PET-OMAD-S (machine-learned potential) run on hcp Ag (P63/mmc) finished: atomic volume = 16.6 A^3/atom [lab value: volume 17.81 Å³/atom (diffraction)]
BLYP run on rhombohedral potassium yttrium oxide (KYO₂) (No. 166) finished: elastic tensor component C33 = 133.4 GPa, elastic tensor component C44 = 32.78 GPa, isotropic Poisson ratio (VRH) = 0.235, longitudinal wave velocity of the polycrystalline aggregate = 6.049 km/s, polycrystalline shear wave velocity = 3.558 km/s, Θ_D (elastic) = 457.5 K